First-principles data

BaPdCl$_4$(0 1 0) (Pbcn), film thickness 6.2 Å | DFT-PBEsol | conduction band minimum below the vacuum level 4.26 eV
stannite Cu$_2$ZnGeTe$_4$, substitutional Mg impurity at the Cu site, sublattice concentration 1/8 | rMS-RPBEl (remark: doubtful: it includes the strain energy of another functional's geometry) | substitutional energy -0.99 eV
BaSr$_2$Ca$_3$(1 1 0) (P4/mmm), film thickness 6.5 Å | DFT-PBEsol | electronic DOS in a window of about ±0.2 eV centered on the Fermi energy 1.475 states/eV per atom
MnHgTe2 (R-3m), (11-20) surface, 5.7 Å film | DFT-PBEsol | surface energy per unit area 0.55 J m⁻²
Pb$_2$CdTe$_3$(11-20) (P-3m1), film thickness 11.1 Å | r2SCAN+rVV10 | IP 4.97 eV
GaAlNP (P-4m2), substitutional O impurity at the N site, sublattice concentration 1/8 | hybrid DFT (HSE06) | substitutional energy -1.75 eV
Ti$_3$WMo$_2$B$_4$ (Amm2), neutral H interstitial, 30-atom host supercell | DFT (r2SCAN) | electronic DOS in a window of about ±0.4 eV centered on the Fermi energy 0.307 states/eV per atom
V$_2$Ru (P-3m1), neutral vanadium vacancy (next to 8 V), in the vanadium-rich limit, using a cell of 36 atoms | hybrid DFT (HSE06) (remark: doubtful: it includes the strain energy of another functional's geometry) | formation energy E$_f$ 2.90 eV
monoclinic YbHO$_2$ | DFT (r2SCAN) | G$_{Hill}$ 70.66 GPa | Young's modulus (Voigt–Reuss–Hill average) 180.0 GPa | Poisson's ratio (Voigt–Reuss–Hill average) 0.274 | speed of sound (longitudinal, polycrystalline) 5.206 km/s | transverse elastic wave velocity in the polycrystal 2.907 km/s | elastic Debye temperature θ$_D$ 443.8 K
RbNa$_2$H$_3$(0 1 0) (Immm), film thickness 9.5 Å | N12-SX | calculated lowest direct bandgap 3.727 eV
Nb$_4$Co$_4$Ga$_2$SbAs (I-4) | DFT (r2SCAN) | reciprocal of the direction-averaged inverse hole effective mass 0.465 m_e | mixing energy relative to Nb$_2$Co$_2$GaSb and Nb$_2$Co$_2$GaAs in the I-42d structure 9.638 meV atom⁻¹
Zn$_2$InAl$_2$, (100) slab, thickness: approx. 10 Å, indexing: ordered cell | DFT-PBEsol | work function 4.44 eV
CrPd2Au6 (C2/m) | PET-OMat-S (machine-learned potential) (remark: not the ground state; without LO-TO splitting) | ω$_{max}$(Γ) 188 cm⁻¹
Fe$_2$TlSe$_2$ (I4/mmm) | DFT-PBEsol | unit cell dimension a 3.607 angstrom | length of lattice vector c 15.01 angstrom | density ρ 8.060 g/cc | average distance from each atom to its closest neighbor 2.608 angstrom | closest atom–atom distance 2.430 angstrom; vs measured: a = 3.89, c = 14 Å (X-ray diffraction)
hafnium tetrachloride (P2/c) | PET-OMat-S+D3(BJ) (machine-learned potential) | V/N 27.4 Å³ per atom; vs measured: volume 27.35 Å³/atom (diffraction)
Y$_2$Sc$_6$O (Fm-3m), substitutional Hf impurity at the Y site, sublattice concentration 1/8 | MS-PBEl (remark: doubtful: it includes the strain energy of another functional's geometry) | substitutional energy 0.00 eV
Zr$_2$VS$_4$Te$_2$ (Cm) | rVV10 | electronic DOS in a window of about ±0.4 eV centered on the Fermi energy 0.474 states/eV per atom | spin polarization around the Fermi energy 61.94 % | largest local spin magnetic moment μ$_{spin}$ 1.223 Bohr magnetons
Mg$_5$GaSn (P4/mmm), substitutional Zn impurity at the Ga site, sublattice concentration 1/8 | hybrid DFT (HSE06) (remark: doubtful) | electronic DOS in a window of about ±0.4 eV centered on the Fermi energy 0.233 states/eV per atom
Ti3Ta2Ru4Co (P4mm), neutral Ti vacancy (next to 4 Co, 4 Ru, 1 Ta and 5 Ti), 40-atom cell, from the pure elements | hybrid DFT (HSE06) (remark: doubtful: it includes the strain energy of another functional's geometry) | formation energy E$_f$ 2.23 eV
wurtsalt ZnZrN2 (P3m1), (11-20) surface, 6.5 Å film | HISS | conduction band minimum below the vacuum level 1.53 eV
LaY2Fe4Ni5 (C2) | DFT-PBEsol | magnetization M 0.78 Bohr magnetons per atom
titanium diselenide, substitutional P impurity at the Se site in a sheet, sublattice concentration 1/24 | DFT (r2SCAN) | work function 5.80 eV
Ba$_2$TiSnO$_6$ (Fm-3m) | PET-OMat-S (machine-learned potential) | G$_{Hill}$ 89.44 GPa | Young's modulus (Voigt–Reuss–Hill average) 222.6 GPa | mixing energy relative to BaTiO$_3$ and BaSnO$_3$ in the P4mm structure -2.150 meV atom⁻¹ | Poisson's ratio (Voigt–Reuss–Hill average) 0.244 | speed of sound (longitudinal, polycrystalline) 6.419 km/s | transverse elastic wave velocity in the polycrystal 3.733 km/s
CoPt$_8$(1 1 0) (I4/mmm), film thickness 17.5 Å | EAM (force field) | surface energy per unit area 2.28 J m⁻²
ZrTi$_2$VN$_4$ (R-3m) | MACE-MPA-0 (machine-learned potential) | elastic stiffness constant C$_{44}$ 145.4 GPa | Poisson's ratio (Voigt–Reuss–Hill average) 0.289 | speed of sound (longitudinal, polycrystalline) 8.344 km/s | transverse elastic wave velocity in the polycrystal 4.542 km/s | elastic Debye temperature θ$_D$ 700.4 K
CaMn$_2$NP, (100) slab, thickness: approx. 7 Å, indexing: ordered cell | PBEsol+DMFT | largest local d moment surviving at long times in the paramagnet 2.779 Bohr magnetons | maximum equal-time d-shell moment 3.145 Bohr magnetons
CuBiO3 (Pnma), (100) surface, 6.6 Å film | DFT-PBEsol | work function 5.51 eV
Ge$_2$STe, isolated sheet | HSE12 | calculated band gap 1.15 eV
TiRh$_2$Si (I4/mmm), neutral antisite Ti on the Rh sublattice, 32-atom supercell, referenced to the pure elements | hybrid DFT (HSE06) (remark: doubtful: it includes the strain energy of another functional's geometry) | formation energy E$_f$ 1.54 eV
Rh$_4$Cu$_2$B$_3$ (Amm2), neutral Rh vacancy (site 2 of 4), 36-atom host supercell | DFT-PBEsol | electronic DOS in a window of about ±0.4 eV centered on the Fermi energy 0.324 states/eV per atom
NiRe2O8 (P-3m1), neutral O vacancy (1-fold site), 33-atom cell | LDA+U | cell spin magnetic moment 6 Bohr magnetons | largest local spin magnetic moment μ$_{spin}$ 1.705 Bohr magnetons
InGa$_3$ (P4mm), substitutional Ge impurity at the In site, sublattice concentration 1/8 | DFT (r2SCAN) (remark: doubtful: the cells may differ in a second way, such as a distortion that only some of them made, so their differences needn't come from the stated change) | substitutional energy 1.04 eV